First-principles data

Within DFT-LDA, a neutral O vacancy (next to 3 Cu and 1 Zn) in CuZnO2 (P3m1) (36-atom cell) is found to have a mean outward shift of the defect site's first shell of neighbours of 0.471 Å and a largest shift of a host atom of 0.792 Å.

tetragonal strontium magnesium tungstate(100) surface (8.2 Å thin film) was studied in HSE06@PBE, where its theoretical band gap equals 3.7 eV. In experiments on bulk Sr2MgWO6 (I4/m), the optical gap is 3.6 eV (at room temperature, from the onset of optical absorption).